Simulation summary

Compound & Space group & Case & Functional & Remark & Volume [Å³/atom] & measured \\
\hline
W2MoS4Se2 & P3m1 & -2% uniaxial strain along [0001] & PBE+D3(BJ) & - & 17.8 & - \\
HfSiO4 & F-43m & biaxial ε_∥ = -1.6%, (001) plane & DFT (PBEsol) & - & 22.9 & unstrained HfSiO4 (I41/amd): volume = 10.73 Å³/atom (diffraction) \\
rock-salt ZrN & Fm-3m & +0.8% biaxial strain in the (001) plane & DFT (PBEsol) & - & 11.9 & unstrained ZrN (Fm-3m): volume = 11.99 Å³/atom (diffraction) \\
RuRh2Ni & P3m1 & - & MACE-MPA-0 (machine-learned potential) & - & 13.3 & - \\
orthorhombic tridymite (SiO2) & C222_1 & - & BKS (force field) & - & 14.8 & volume = 15.08 Å³/atom (diffraction) \\
KLaRu2O6 & Amm2 & biaxial ε_∥ = +1.5%, (001) plane & rev-vdW-DF2 & - & 12.6 & - \\
antifluorite Li2Se & Fm-3m & - & WC & - & 17.5 & volume = 18.05 Å³/atom (diffraction) \\
Mn2PCl & P3m1 & - & DFT (PBEsol) & not the ground state & 16.1 & - \\
Ta3W5 & Pmmm & - & AM05 & - & 16.2 & - \\
Pb4Bi2PN & Amm2 & - & r2SCAN meta-GGA & - & 27.2 & - \\
LiMg2Pt & Fm-3m & - & r2SCAN meta-GGA & - & 16.3 & - \\
SnSSe & R3m & -1.6% uniaxial strain along [1-100] & DFT (PBEsol) & - & 24.6 & - \\
Rh2O3(II)-type In2O3 & - & - & DFT (PBE) & - & 12.9 & In2O3 (R-3c): volume = 12.61 Å³/atom (diffraction) \\
WSeO6 & P4mm & - & PET-OMAD-S (machine-learned potential) & - & 13.0 & - \\
chalcopyrite CdSiAs2 & I-42d & - & DFT (PBEsol) & - & 23.7 & - \\
Ag4Cu3Al & Pmm2 & biaxial ε_∥ = +3%, (100) plane & CHGNet 0.3.0 (machine-learned potential) & - & 15.8 & - \\
Os2CdZn4Ga & R-3m & external pressure of 8 GPa & PET-OMAD-S (machine-learned potential) & - & 13.6 & - \\
La2PdSi6 & Amm2 & - & DFT (PBE) & - & 20.7 & - \\
ordered RuCl2.5Br0.5 & Amm2 & biaxial ε_∥ = -1.5%, (001) plane & rev-vdW-DF2 & - & 22.5 & - \\
Cs2HgBiF6 & Fm-3m & external pressure of 1 GPa & PET-MAD-S 1.6 (machine-learned potential) & - & 21.8 & - \\
2H-SiC & - & starting from the wurtzite structure & Tersoff (force field) & - & 10.4 & volume = 10.34 Å³/atom (diffraction) \\
CdZnTe2 & P3m1 & -1% biaxial strain in the (0001) plane & PET-MAD-S 1.6 (machine-learned potential) & - & 31.3 & - \\
ordered In1.5Ga1.5BN4 & P3m1 & - & MACE-MPA-0 (machine-learned potential) & - & 11.8 & - \\
hexagonal BN & - & biaxial ε_∥ = -1.5%, (0001) plane & r²SCAN+rVV10 & - & 8.6 & unstrained BN (P63/mmc): volume = 9.04 Å³/atom (diffraction) \\